Compound  Space group  System  lab value  Method  Remark  Result
CoCuAl2  P4/mmm  (110) face, 6.1 Å slab  -  MACE-MPA-0 (machine-learned potential)  -  γ_surf 1.50 J m⁻²
K3PtO2  P42/mnm  (100) face, 12.5 Å slab  -  rev-vdW-DF2  -  vacuum work function 2.90 eV
carborundum (SiC)  Cm  neutral point defect Va_C (next to 3 C), 30-atom host supercell, Si-rich regime  -  MACE-MPA-0 (machine-learned potential)  -  energy of formation 1.30 eV
HgZnSe2  P63mc  -  -  Stillinger-Weber (force field)  without LO-TO splitting  highest Γ-point phonon frequency 317 cm-1
zinc-blende InSb  F-43m  (110) surface, 13.7 Å film  ionisation energy = 4.77 eV (single crystal, (110) face, 300 K, p-type, 5e14 cm-3, photoelectric emission)  DFT-LDA  -  ionisation energy 4.68 eV
Ca2TiSnO6  R3  -  -  DFT (r2SCAN)  doubtful  hole effective mass mh* harmonically averaged over directions 2.425 m0
In2GaSb3  Pm  -  -  SevenNet-l3i5 (machine-learned potential)  -  compression modulus 34 GPa
wurtzite gallium monoarsenide  -  (11-20) face, 8.0 Å slab  GaAs (F-43m): ionisation energy = 5.4 eV (clean surface prepared in UHV, approximate)  PBE+D3  -  ionisation energy 5.17 eV
palladium ditelluride (PdTe2)  -  (10-10)-oriented film, approximately 11 Å thick  -  PW91  doubtful  density of states within about 0.2 eV of the Fermi energy 0.320 states/eV per atom
chromium tetraboride (CrB4)  Immm  (110) face, 4.9 Å slab  -  MACE-MPA-0 (machine-learned potential)  -  γ_surf 2.22 J m⁻²
HfZrS4  P21/m  (010) face, 5.6 Å slab  -  hybrid DFT (HSE06)  -  conduction band minimum below the vacuum level 3.97 eV
SnGeSe4  I-4  In substituting for Sn, 1 in 5  -  DFT (PBEsol)  -  total spin magnetic moment of the cell 0.925 μ_B; largest local spin magnetic moment μ_spin 0.115 μ_B
AuCuSnBi  P3m1  (11-20) face, 6.7 Å slab  -  DFT (PBE)  -  density of states within about 0.2 eV of the Fermi energy 0.529 states/eV per atom
AgCrS2  R3m  -  volume = 17.93 Å³/atom (4 K, diffraction)  MACE-MPA-0 (machine-learned potential)  -  atomic volume 18.8 Å^3/atom
Au3Cu  Pm-3m  (111) surface, 11.5 Å film  -  DFT (r2SCAN)  -  vacuum work function 5.12 eV
ZnMn2Se4  I41/amd  neutral point defect Mn_Zn, 28-atom supercell  -  DFT-LDA  -  density of states within about 0.4 eV of the Fermi energy 0.552 states/eV per atom; spin polarisation of the electronic states near the Fermi level 31.05 %; total spin magnetic moment of the cell 36.33 μ_B; largest local spin magnetic moment μ_spin 4.188 μ_B
SnGeO4  Pmn21  (100) face, 6.2 Å slab  -  rigid-ion Morse (force field)  -  γ_surf 2.00 J m⁻²
MgCu2SnSe4  C2/m  (100) face, 6.3 Å slab  -  DFT (PBEsol)  doubtful: it includes the strain energy of another functional's geometry  γ_surf 0.37 J m⁻²
Al3P2As  Imm2  -  -  PET-MAD-S 1.6 (machine-learned potential)  -  atomic volume 21.3 Å^3/atom
Li2NbBiO6  R-3  -  -  DFT (PBEsol)  -  elastic stiffness c13 93.35 GPa; elastic stiffness c33 206.9 GPa; elastic stiffness c44 90.14 GPa; Hill-averaged Poisson ratio 0.248; vL (polycrystal) 6.149 km s⁻¹; shear sound speed (polycrystalline) 3.558 km s⁻¹
CrGeTe2  Pnnm  -  -  DFT (PBE)  -  atomic volume 25.5 Å^3/atom
Sr2CaMgF8  I4/mmm  -  -  DFT (PBEsol)  doubtful: the cell and its end members may not have kept one structure  enthalpy of mixing ΔH_mix from the P4/mmm end members SrCaF4 and SrMgF4 3.280 meV per atom
SrSnP  P4/nmm  -  -  DFT (r2SCAN)  doubtful: it includes the strain energy of another functional's geometry  formation energy per atom -0.86 eV per atom
In3AlO6  R3  neutral Al-on-In antisite (site 2 of 3), 40-atom cell  -  revTPSS  -  calculated maximum gap around the Fermi energy 1.579 eV; calculated energy of the lowest unoccupied state relative to the highest occupied state 1.579 eV